Calculated properties

RhIn2 [#140]
functional: DFT (PBEsol)
lattice parameter a: 6.369 Å
lattice constant c: 5.780 Å
density ρ: 9.422 g/cm³
mean NN distance: 2.748 Å
smallest separation between any rhodium atom and another atom: 2.748 Å

MgCdGe2Bi3As [#1]
functional: PET-OMat-S (machine-learned potential)
transverse acoustic velocity vT in polycrystalline form: 1.387 km/s
Debye characteristic temperature from elastic data: 144.3 K

Ti2Pt2S6TeSe [Cm]
functional: DFT (r2SCAN)
remark: doubtful: it includes the strain energy of another functional's geometry
formation energy from the elements: -0.9 eV per atom

Sr2CuO2I [R-3m]
functional: PET-OMAD-S (machine-learned potential)
remark: without LO-TO splitting
top zone-centre optical mode: 641 cm⁻¹

Ba2CN2Br2 [#12], -0.5% biaxial strain in the (001) plane
functional: DFT (PBEsol)
low-frequency dielectric constant: 8

alpha-GeTe [#160], -1% uniaxial strain along [1-100]
functional: DFT-LDA
volume per atom: 26 Å^3/atom
measured: unstrained GeTe (Fm-3m): volume = 27.27 Å³/atom (diffraction)

ordered Hf0.25Zr0.75Ga [#8]
functional: r2SCAN+SOC
mean density of states in a window of roughly ±0.2 eV centred on EF: 0.529 states/eV per atom

InAl3P3As [#156]
functional: rVV10
computed smallest valence-to-conduction band gap at the same k-point: 1.438 eV

rhombohedral Bi, +3% uniaxial strain along [1-100], other dimensions held
functional: DFT-LDA
mean density of states in a window of roughly ±0.2 eV centred on EF: 0.097 states/eV per atom
strain-induced change in total energy: 7.409 meV/atom
uniaxial stress σ (positive in tension): 2.298 GPa

Au2In2PbSb [#160]
functional: r2SCAN-L
volume per atom: 26 Å^3/atom

Ba5N2S2 [#12]
functional: r2SCAN+SOC
formation energy from the elements: -1.3 eV per atom

CaHgNi4 [#216]
functional: DFT-LDA
total magnetic moment per atom: 0.0 μB per atom

Ti2Au [#139]
functional: DFT (PBEsol)
lowest optical phonon frequency at Γ (imaginary shown as negative): 125.8 cm⁻¹

ThCr2Si2-type LaNi2As2, -1.5% biaxial strain in the (001) plane
functional: DFT (r2SCAN)
mean density of states in a window of roughly ±0.2 eV centred on EF: 0.553 states/eV per atom
strain-induced change in total energy: 1.976 meV/atom
average in-plane normal stress (+ tensile, − compressive): -1.492 GPa

Cs2ZnTiTe4 [#121]
functional: GW (G0W0 from PBE)
computed energy gap: 2.7 eV

TiIn3 [#139]
functional: DFT (PBEsol)
elastic stiffness coefficient c13: 47.22 GPa
elastic stiffness coefficient c33: 143.9 GPa
elastic stiffness coefficient c44: 45.57 GPa
Poisson's ratio (Voigt–Reuss–Hill average): 0.264
speed of sound (longitudinal, polycrystalline): 4.312 km/s
transverse acoustic velocity vT in polycrystalline form: 2.443 km/s

TeSe2 [#5]
functional: PET-MAD-S 1.6+D3(BJ) (machine-learned potential)
remark: doubtful: it relaxed to a cell whose proportions differ from the given one's by over 8%
lowest optical phonon frequency at Γ (imaginary shown as negative): 90.36 cm⁻¹

YGe3 [#63], +2.4% biaxial strain in the (010) plane
functional: MACE-MPA-0 (machine-learned potential)
strain-induced change in total energy: 10.60 meV/atom
average in-plane normal stress (+ tensile, − compressive): 3.230 GPa

LaScAl2 [Fm-3m]
functional: DFT (PBEsol)
bulk modulus B: 64 GPa

Li2AcGaSe3S [#8]
functional: PET-OMat-S+D3(BJ) (machine-learned potential)
formation energy from the elements: -1.4 eV per atom

Ba5Bi2OS [#123]
functional: MACE-MPA-0 (machine-learned potential)
volume per atom: 39 Å^3/atom

LiZnP [#129]
functional: DFT-LDA
remark: doubtful: it includes the strain energy of another functional's geometry
formation energy from the elements: -0.5 eV per atom

InGa3As3N [#6]
functional: DFT (PBEsol)
Γ-point frequency of the computational cell's topmost phonon branch: 553.8 cm⁻¹
InGa3As4–InGa3N4 mixing energy (Pm endmembers as reference): 81.24 meV/atom

In2Sc2AlN5 [R3m]
functional: DFT (r2SCAN)
directional harmonic mean hole mass ⟨1/mh*⟩⁻¹: 0.584 m₀